HfZrMo2S8 (No. 6) by DFT (LDA) → calculated band gap E_g 0.00 eV
GeAsSe (No. 52), atomically thin sheet, layer count 1 by revPBE+D3(BJ) → ionization potential (IP) 5.56 eV
In2Ga2AsSb3 (No. 160), neutral point defect V_{Ga} (next to 1 As and 3 Sb), 32-atom supercell, elemental reference states by DFT-r2SCAN → E_form 2.76 eV
calcium carbide-II (010), film 6.1 angstroms in thickness by PBE0@PBE → calculated minimum direct band gap 4.091 eV
FeTeO4F (C2/c) by PBE0 (remark: not the ground state; doubtful: the step to a band edge, which was taken from another method's bands, may not hold here) → calculated band gap E_g 3.80 eV
Ge3Si (No. 31) by r2SCANh → calculated band gap E_g 0.83 eV
Al2TaNbO8 (Cm) by MACE-MPA-0 (machine-learned potential) → average volume per atom 12.4 Å³/atom
BeZnSe2 (No. 156), neutral point defect V_{Be}, 36 atoms/cell by DFT-PBE (remark: doubtful: the moment doesn't fit the electron count, so bands are partly filled on this k-mesh) → net spin magnetisation per cell 0.594 μB, maximum site-projected spin moment 0.083 μB
BaSrScNbO6 (P4/nmm) by DFT-PBE → ΔE_f -3.07 eV/atom
InAlN2 (No. 160), point defect Se_{N} (next to 1 Al and 3 In), 1 out of 14 by SevenNet-l3i5 (machine-learned potential) → substitution energy E_sub 1.87 eV
ZrSnS2Se2 (No. 10) by PBE+rVV10L (remark: doubtful) → electronic DOS in a window of about ±0.2 eV centered on the Fermi energy 0.156 states/eV per atom
Ga2NbSbO8 (No. 8), neutral point defect V_{Ga} (site 2 of 2), 36 atoms/cell by optB88-vdW → calculated widest band gap in the vicinity of the Fermi level 1.970 eV, calculated highest occupied to lowest unoccupied eigenvalue gap 0.000 eV
Hf2Zr2Si4Se3S (I4mm) by DFT-PBEsol (remark: doubtful: it includes the strain energy of another functional's geometry) → ΔE_f -1.20 eV/atom
Pt3NiAl4 (No. 146), neutral point defect V_{Al} (next to 6 Al, 2 Ni and 5 Pt), 32-atom supercell under -0.5% (0001) biaxial strain ({111} of the parent cubic lattice), pure-element chemical potentials by DFT-PBEsol → E_form 3.19 eV
PtRu2GaAl2 (Cmmm), (100) surface, 10.6 Å film by DFT (LDA) → workfunction 4.92 eV
L12-ordered Au3Cu by LAK → electronic DOS in a window of about ±0.4 eV centered on the Fermi energy 0.278 states/eV per atom
Ti2TaNi6Pt3 (No. 25) by DFT-r2SCAN → electronic DOS in a window of about ±0.4 eV centered on the Fermi energy 0.566 states/eV per atom
beta-gallium oxide (100), film 6.1 angstroms in thickness by RPBE → E_vac − E_CBM 4.70 eV [experimental value: electron affinity = 4 eV (single crystal, (100) face, photoemission spectroscopy)]
zinc oxide (ZnO) (No. 71), neutral point defect V_{Zn}, -1% biaxial (110) strain, 32-atom supercell, O-rich conditions by MACE-MPA-0+D3(BJ) (machine-learned potential) → E_form 0.14 eV
Al2CTe, (11-20)-cut slab, film thickness ~7 Å, plane indexed on the ordered lattice by DFT-PBE → ionization potential (IP) 4.69 eV
HfSiC2 (11-20) (No. 160), film 9.9 angstroms in thickness by HSE06@PBE → ionization potential (IP) 4.13 eV
zinc-blende InP (F-43m), (110) surface, 6.2 Å film by DFT-PBEsol → ionization potential (IP) 5.21 eV [experimental value: ionisation energy = 5.69 eV (zincblende, (110) face, 300 K, photoemission)]
GeSiO4 (No. 5), point defect P_{O} (site 2 of 5), 1 out of 24 by HSE06@PBE → calculated highest occupied to lowest unoccupied eigenvalue gap 2.716 eV, net spin magnetisation per cell 1 μB, maximum site-projected spin moment 0.325 μB
LiCdC12 (P6/mmm), In substituting for Cd, 1 in 4 by DFT-PBEsol → lattice constant a 4.287 Å, lattice parameter c 10.16 Å, average nearest-neighbor distance at the 12-coordinate dopant site 3.514 Å, change in average atomic volume -4.529 %
Zn2SSe (11-20) (No. 156), film 3.9 angstroms in thickness by DFT (LDA) → calculated minimum direct band gap 2.854 eV
half-Heusler MnCoSb (F-43m) by DFT-PBEsol (remark: doubtful: the average over energy may be far from the value at the Fermi level itself, and can even change the other way) → spin polarization near the Fermi level 69.08 %
Hf2GaSb3 (No. 115), point defect Pb_{Ga}, 1 out of 4 by DFT-PBEsol → electronic DOS in a window of about ±0.4 eV centered on the Fermi energy 0.364 states/eV per atom
In2SeS, neutral In vacancy (next to 1 In and 3 S) in a sheet, 36-atom cell by DFT-PBE (remark: doubtful) → workfunction 6.26 eV
HfTa2C3 (No. 71), neutral point defect V_{Hf}, 30 atoms/cell by vdW-DF-C09 → electronic DOS in a window of about ±0.4 eV centered on the Fermi energy 0.238 states/eV per atom
B32 LiZn (111), film 7.1 angstroms in thickness by DFT-PBE → workfunction 2.89 eV
CsCl-type thorium monoarsenide by DFT-PBEsol → electronic DOS in a window of about ±0.4 eV centered on the Fermi energy 0.716 states/eV per atom, modulus of rigidity (Hill average) 46.67 GPa, VRH Young's modulus 122.1 GPa, elastic constant C11 184.0 GPa, elastic constant C12 67.16 GPa, elastic constant C44 40.15 GPa
InScO3 (11-20) (No. 161), film 5.5 angstroms in thickness by DFT-PBE → calculated band gap E_g 1.94 eV